Task: estimate the SCAN result for AuTeI (space group P2₁/c).
Answer: a 7.555 Å, cell length b 7.752 Å, lattice constant c 7.252 Å and angle β between lattice vectors a and c 105.44 °
Experimentally, it has a = 7.313, b = 7.624, c = 7.255 Å (crystal structure determination, on the paper's own axes).

Q: What does r2SCANh give for perovskite OsNaO₃?
A: The calculated smallest direct gap is 1.54 eV.
Experiment gives OsNaO3 (Pnma) a band gap of 0.1 eV (extrapolated to 0 K, by optical conductivity).